A neutral P_i center in Al3PAs2 (#119) (calculated in a cell of 30 atoms) was studied in AM05, where its computed largest energy gap near the Fermi level equals 0.787 eV and its computed energy gap between occupied and unoccupied states equals 0.000 eV.
Within DFT-HSE06, Pd substituting for Mg in chalcopyrite MgSiAs2 (I-42d) (1 in 16) (remark: doubtful) is found to have a computed largest energy gap near the Fermi level of 1.064 eV. As measured, undoped MgSiAs2 (I-42d) has a band gap of 1.83 eV.
A Li_Ge center in Ge2N2O (#8) (substitution level 1/12) was studied in DFT-HSE06, where its computed largest energy gap near the Fermi level equals 1.792 eV, its computed energy gap between occupied and unoccupied states equals 1.737 eV, its total spin moment ms of the cell equals 3 μ_B and its maximum site-projected spin moment equals 0.698 μ_B.
Within HSE06+D3(BJ), W2Mo2S5Se3 (Cm) is found to have a computed largest energy gap near the Fermi level of 1.351 eV and a computed energy gap between occupied and unoccupied states of 1.351 eV.
Within DFT-HSE06, a neutral V_In center in Rb2TlInO4 (#10) (calculated in a cell of 32 atoms) is found to have a computed largest energy gap near the Fermi level of 1.546 eV, a computed energy gap between occupied and unoccupied states of 0.000 eV, a total spin moment ms of the cell of 3 μ_B and a maximum site-projected spin moment of 0.302 μ_B.
Within DFT-HSE06, a Ga_Zn center in FrZnAs (#187) (substitution level 1/12) is found to have a computed largest energy gap near the Fermi level of 0.632 eV and a computed energy gap between occupied and unoccupied states of 0.000 eV.
Within DFT-HSE06, a Sn_As center in RuAsP (#10) (substitution level 1/8) is found to have a computed largest energy gap near the Fermi level of 0.292 eV and a computed energy gap between occupied and unoccupied states of 0.000 eV. When undoped RuAsP (phase not stated) is measured, the optical gap is 0.8 eV (298 K, approximate, sintered powder, diffuse reflectance).
Within DFT-HSE06, AuAlS2 (P2/c) is found to have a computed largest energy gap near the Fermi level of 1.319 eV and a computed energy gap between occupied and unoccupied states of 1.319 eV.